* γ-PbCsI3 (Pnma), -2.4% uniaxial strain along [100], other dimensions held: r2SCAN0 calculated E_gap 4.11 eV
* GaHg2CuSe4 (I-4): HSE06 calculated E_gap 0.44 eV
* NbTiS3Te (P3m1): r2SCAN+D3(BJ) calculated E_gap 0.00 eV
* Al2CS (P-4m2): PBEsol calculated E_gap 0.32 eV
* RuLu2Ca (P4/mmm), on the lattice of CaY2Ru: HSE06 calculated E_gap 0.00 eV
* PbBeN2 (I-42d): DD-RSH-CAM+SOC calculated E_gap 1.20 eV
* r-BN (R3m), +1% uniaxial strain along [11-20]: HSE06 calculated E_gap 5.32 eV; vs experiment: unstrained BN (3-layer polytype, R3m): optical gap 5.95 eV (8 K, micro-photoluminescence)
* TaLaBa2O6 (C2/m): HSE06 calculated E_gap 5.09 eV